{"compound": "Rh2RuAl4", "space_group": "R3m, rhombohedral", "system": "-1% biaxial strain in the (0001) plane", "method": "PET-OMat-S (machine-learned potential)", "V/N [Å³/atom]": 14.5}
{"compound": "Rh2CuNiAl2", "space_group": "Cmmm, orthorhombic", "method": "PET-OMat-S (machine-learned potential)", "V/N [Å³/atom]": 15.7}
{"compound": "MoSn2S4Se2", "space_group": "C2/m, monoclinic", "system": "+1% biaxial strain in the (001) plane", "method": "rev-vdW-DF2", "V/N [Å³/atom]": 22.6}
{"compound": "Cs2BaF4", "space_group": "I4/mmm, tetragonal", "method": "vdW-DF-cx", "V/N [Å³/atom]": 27.0}
{"compound": "C14 TaCo2", "system": "+1.5% uniaxial strain along [11-20]", "method": "PBEsol", "V/N [Å³/atom]": 12.3, "experiment": "unstrained TaCo2 (Fd-3m): volume 12.59 Å³/atom (diffraction)"}
{"compound": "Ir8Ni3", "space_group": "C2/m", "system": "at 2.5 GPa", "method": "PET-MAD-S 1.6 (machine-learned potential)", "V/N [Å³/atom]": 13.2}
{"compound": "NiAg8In5", "space_group": "Amm2, orthorhombic", "system": "at 20 GPa", "method": "PET-OMAD-S (machine-learned potential)", "V/N [Å³/atom]": 15.5}
{"compound": "NiAs-type AlP", "space_group": "P6_3/mmc, hexagonal", "system": "-0.75% biaxial strain in the (11-20) plane", "method": "GFN1-xTB (tight binding)", "V/N [Å³/atom]": 17.4}
{"compound": "RhPt8", "space_group": "I4/mmm", "system": "+1.5% uniaxial strain along [001]", "method": "PBEsol", "V/N [Å³/atom]": 14.9}
{"compound": "Hf3NbCN3", "space_group": "Amm2, orthorhombic", "system": "-1.5% biaxial strain in the (001) plane", "method": "r²SCAN", "V/N [Å³/atom]": 11.3}
{"compound": "Pb3Ge5Se2Te6", "space_group": "Cm, monoclinic", "system": "-0.5% uniaxial strain along [100]", "method": "r²SCAN", "V/N [Å³/atom]": 29.7}
{"compound": "CsUCuSe3", "space_group": "Cmcm", "system": "+1.5% biaxial strain in the (100) plane", "method": "SevenNet-l3i5 (machine-learned potential)", "V/N [Å³/atom]": 30.9, "experiment": "unstrained CsUCuSe3 (Cmcm): volume 29.22 Å³/atom (153 K, diffraction)"}
{"compound": "MnCo2Ge", "space_group": "Fm-3m, cubic", "system": "-3% biaxial strain in the (001) plane", "method": "PBEsol", "V/N [Å³/atom]": 11.0}
{"compound": "InGaWO6", "space_group": "P-31c, trigonal", "method": "PET-MAD-S 1.6 (machine-learned potential)", "V/N [Å³/atom]": 11.4}
{"compound": "tetragonal CaTiO3", "space_group": "I4/mcm, tetragonal", "method": "rigid-ion Morse (force field)", "V/N [Å³/atom]": 11.3, "experiment": "volume 11.76 Å³/atom (298 K, diffraction)"}
{"compound": "InGa3Sb2As2", "space_group": "P3m1, trigonal", "system": "+3.6% uniaxial strain along [1-100]", "method": "SG4", "V/N [Å³/atom]": 27.3}